A film, in (110) orientation, of InAs (~9 Å thick, outermost As replaced by Sb) was studied in PBE0@PBE, where its electron affinity equals 3.3 eV. A sheet of GeSb2Te4 (R3m) (2 layers) was studied in rev-vdW-DF2 (remark: doubtful), where its E_vac − EF equals 4.4 eV. the (001) YInN2 surface (I41/amd) (11.6 Å thick layer) was studied in LAK, where its IP equals 3.9 eV. Within HSE06@PBE, the (001) LiAlO2 surface (P41212) (9.4 Å thick layer) is found to have a calculated band-gap energy of 5.5 eV. Within LAK, Au substituting for Co in TiNbCo4 (F-43m) (1 in 16) (remark: doubtful: it includes the strain energy of another functional's geometry) is found to have a substitutional energy of 0.5 eV. Within GGA-PBEsol, Co2Pd3PtNi2 (Amm2) is found to have a mean density of states in a window of roughly ±0.4 eV centred on EF of 1.332 states/eV per atom, a spin polarization near the Fermi level of -59.94 %, a largest on-site spin moment of 1.908 μ_B and an E_mix (ref. CoPt2Ni and CoPd2Ni, both Cmmm) of -5.469 meV/atom. Within LDA, luzonite-type InGa3P4 (P-43m) is found to have a G_VRH of 48.57 GPa, a VRH Young's modulus of 122.2 GPa, an E_mix (ref. InP and GaP, both F-43m) of 21.93 meV/atom, a Poisson's ratio (Voigt–Reuss–Hill average) of 0.258, a theoretical Vickers hardness (Hv, empirical model) of 7.334 GPa and an isotropic aggregate VP of 5.795 km/s. A (110) film of NiAl (about 8 Å thick) was studied in GGA-PBE, where its calculated band-gap energy equals 0.0 eV. Within HSE06@PBE, a two-dimensional crystal of orthorhombic GeS (Pnma) (2L) is found to have an electron affinity of 3.2 eV. As measured, GeS (Pnma) has an electron affinity of 4.11 eV (photoemission ionisation energy minus band gap). A neutral Al-on-Ga antisite in GaAlSb2 (R3m) (28-atom cell, from the pure elements) was studied in GGA-PBE (remark: doubtful), where its formation energy E_f equals 0.0 eV. Within LDA, a Si dopant on an As site (Si_As) (site 2 of 2) in Al5InP3As3 (Cm) (Si doping level: 16.7%) is found to have a calculated widest gap in the density of states around EF of 0.735 eV and a calculated energy gap between occupied and unoccupied states of 0.000 eV. the (100) ordered Hg0.8Zn0.2Te surface (I-4m2) (9.3 Å thick layer) was studied in GGA-PBE, where its IP equals 5.0 eV. Within LDA, the (110) BeZnO2 surface (I-42d) (9.1 Å thick layer) is found to have a calculated band-gap energy of 2.7 eV. Ti2Co4AgAl (Cmmm) was studied in GGA-PBEsol, where its cell volume per atom equals 12 Å^3/atom. Within LAK, Si2CGe (P3m1) is found to have a mean density of states in a window of roughly ±0.4 eV centred on EF of 0.152 states/eV per atom. Within RPBE+D3, the (110) CuAl surface (P4/mmm) (10.3 Å thick layer) is found to have a mean density of states in a window of roughly ±0.2 eV centred on EF of 0.374 states/eV per atom. Within SevenNet-l3i5 (machine-learned potential), a neutral Hf-on-Zr antisite defect (Hf_Zr) in ordered Hf0.5Zr0.5O2 (P21/m) (24-atom supercell, elemental reference states) is found to have a formation energy E_f of -0.6 eV. Within PBE+D3, the (11-20) AlH3 surface (R-3c) (6.7 Å thick layer) (remark: doubtful: it includes the strain energy of another functional's geometry) is found to have a specific surface energy of 0.7 J/m^2. Within GGA-PBEsol, a N dopant on a C site (N_C) (next to 3 Nb and 3 Ti) in TiNb3Al2C2 (P3m1) (1 of 8 replaced) (remark: doubtful: it includes the strain energy of another functional's geometry) is found to have a substitutional energy of -1.7 eV. PdNi (P-6m2) was studied in RPBE, where its mean density of states in a window of roughly ±0.2 eV centred on EF equals 2.030 states/eV per atom, its mean Fermi speed equals 1.935 10⁵ m/s, its spin polarization near the Fermi level equals -84.05 % and its largest on-site spin moment equals 0.861 μ_B. The (110) surface of InTe (C2/m) (8.3 Å film) was studied in GGA-PBEsol, where its electron affinity equals 4.8 eV. Co4NiPt2Cu5 (Pmm2) was studied in EAM (force field), where its G_VRH equals 55.55 GPa, its VRH Young's modulus equals 149.6 GPa, its largest normal-mode wavenumber at the simulation cell's Brillouin-zone center equals 293.0 cm^-1, its E_mix (ref. Co4Ni3Cu5 and Co4Pt3Cu5, both Pmm2) equals -16.98 meV/atom, its Poisson's ratio (Voigt–Reuss–Hill average) equals 0.346 and its isotropic aggregate VP equals 4.455 km/s. ordered ZnTe0.75S0.25 (P-43m) was studied in GGA-PBEsol, where its calculated density equals 5.487 g/cc, its mean nearest-neighbour (NN) spacing equals 2.471 Å, its a equals 5.893 Å and its mean Te–neighbor distance (4 nearest neighbors) equals 2.612 Å. Within PBE+D3, a Se dopant on a N site (Se_N) in Li3N (P6/mmm) (+1% biaxial strain in the (0001) plane, 1/8 doping) (remark: doubtful: it includes the strain energy of another functional's geometry) is found to have a substitutional energy of -0.4 eV. Within GGA-PBEsol, ordered Sn0.5Si0.5Ge2N4 (Pm) (remark: doubtful) is found to have a harmonic average of the effective mass of holes over crystal directions of 4.053 mₑ. Within GGA-PBEsol, Sn substituting for Sb in LiSbS2 (C2/c) (under +0.5% of biaxial strain in the (100) plane ({112} on the underlying tetragonal axes), 25% Sn) is found to have a calculated energy gap between occupied and unoccupied states of 0.000 eV. Within TPSS, ordered W0.25Mo0.75 (P2/m) is found to have a mean density of states in a window of roughly ±0.4 eV centred on EF of 0.597 states/eV per atom. HgZn2S2Se (Imm2) was studied in GGA-PBEsol, where its electron effective mass equals 0.08 mₑ. A W dopant on a Nb site (W_Nb) in Ta2NbN3 (P-62m) (1 of 6 replaced) was studied in GGA-PBEsol, where its substitutional energy equals 2.5 eV. The neutral H vacancy (V_H) in fluorite-type LuH2 (supercell of 24 atoms, under hydrogen-rich conditions) was studied in optB88-vdW, where its formation energy E_f equals 1.5 eV. the (100) CoPdGe2 surface (P21) (9.5 Å thick layer) was studied in SevenNet-l3i5 (machine-learned potential), where its specific surface energy equals 0.8 J/m^2. Bi2O3 (R-3c) was studied in GGA-PBEsol, where its a equals 6.303 Å, its c-axis length equals 13.89 Å, its calculated density equals 9.715 g/cc, its mean nearest-neighbour (NN) spacing equals 2.277 Å and its minimum nearest-neighbour distance equals 2.277 Å. In experiments on Bi2O3 (phase not stated), the density is 9.044 g/cm³ (from fused basic nitrate).